rVV10 run on BN [P-6m2] finished: energy per atom referenced to the P63/mmc structure = -0.24 meV per atom
BEEF-vdW run on ZnNb3 [Pm-3n, no. 223] finished: density of states within about 0.2 eV of the Fermi energy = 1.440 states/eV per atom
GGA-PBEsol run on Ga2ZnV [P4/mmm, no. 123] finished: theoretical VBM–CBM gap = 0.00 eV
r²SCAN run on Rb2AuInBr4 [P2/m] finished: D_calc = 4.253 g/cm³, nearest-neighbor distance averaged over all atoms = 2.887 Å, cell parameter a = 7.592 Å, lattice parameter b = 5.118 Å, lattice constant c = 8.307 Å, lattice parameter β (conventional cell) = 104.0 deg
HSE06 run on PbTiScNaO6 [R3, no. 146] finished: theoretical VBM–CBM gap = 3.67 eV
HSE06+BSE run on GaAl3N4 [P-4m2], -3.6% biaxial strain in the (001) plane, other dimensions held finished: refractive index at 589 nm including excitonic effects = 2.216
GGA-PBEsol run on GeSi3 [P-4m2, no. 115], at a pressure of 3 GPa finished: atomic volume = 20.1 Å³ per atom
r²SCAN run on PbAsO2I [Cmcm] (remark: doubtful: two programs disagree under PBEsol) finished: average electron effective mass = 0.33 mₑ
GGA-PBEsol run on Cu4Au [I4/mmm, no. 139] (remark: doubtful: the cell is unstable against strain in DFT) finished: second-order elastic constant C11 = 153.1 GPa, second-order elastic constant C12 = 180.3 GPa, second-order elastic constant C13 = 161.9 GPa, second-order elastic constant C33 = 196.1 GPa, second-order elastic constant C44 = 94.21 GPa
GGA-PBEsol run on 2H-silicon carbide, shear strain of +3.6% between the [11-20] and [1-100] directions (remark: without LO-TO splitting) finished: ω_max(Γ) = 829 cm-1; vs experimental value: unstrained SiC (3-layer polytype, F-43m): highest zone-centre phonon 795 cm⁻¹ (Raman)
HSE06 run on Zn2AgSrSi2 [P-3m1, no. 164] finished: density of states within about 0.2 eV of the Fermi energy = 0.370 states/eV per atom
GGA-PBEsol run on Na2GeN2 [I4/mmm] finished: Hill-averaged shear modulus GH = 14.13 GPa, Hill-averaged Young's modulus = 37.92 GPa, Hill-averaged Poisson ratio = 0.341
r²SCAN run on Al2SiS [I-42d, no. 122] finished: average electron effective mass = 0.34 mₑ
BEEF-vdW run on Cr3Co4Zn [R-3m] (remark: doubtful: it includes the strain energy of another functional's geometry) finished: ΔEf = 0.13 eV per atom
HSE06+BSE run on Cs3NbO4 [Imm2] finished: refractive index at 589 nm including excitonic effects = 1.867
HSE06 run on diindium pentatelluride (In2Te5) [I4/m, no. 87], (001) in-plane biaxial strain of -4.5%, no out-of-plane cell relaxation (remark: without LO-TO splitting) finished: ω_max(Γ) = 198 cm-1
rSCAN run on SrAsH [P2_1/m, no. 11] finished: atomic volume = 22.4 Å³ per atom
PET-MAD-S 1.6 (machine-learned potential) run on TlSe-type GaInTe2, (110) in-plane biaxial strain of +2%, no out-of-plane cell relaxation (remark: without LO-TO splitting) finished: ω_max(Γ) = 225 cm-1
HSE06 run on PdCu4Au [F-43m, no. 216] finished: density of states within about 0.2 eV of the Fermi energy = 0.297 states/eV per atom, Hill-averaged shear modulus GH = 55.75 GPa, Hill-averaged Young's modulus = 147.3 GPa, second-order elastic constant C11 = 196.8 GPa, second-order elastic constant C12 = 106.9 GPa, second-order elastic constant C44 = 64.38 GPa
GGA-PBEsol run on LiNa4I5 [Immm, no. 71] finished: ΔEf = -1.40 eV per atom
r²SCAN run on ZnCdMg2O4 [I-42m, no. 121] finished: static dielectric constant = 7.4
HISS run on La2TeS [R3m, no. 160], at the lattice parameters of Y2TeS finished: theoretical VBM–CBM gap = 0.00 eV
r²SCAN+D3(BJ) run on CdNaKSiS2Se2 [P1, no. 1] finished: average electron effective mass = 0.25 mₑ
rev-vdW-DF2 run on Pt2ZrS2Se4 [C2/m, no. 12] finished: theoretical lowest direct bandgap = 0.675 eV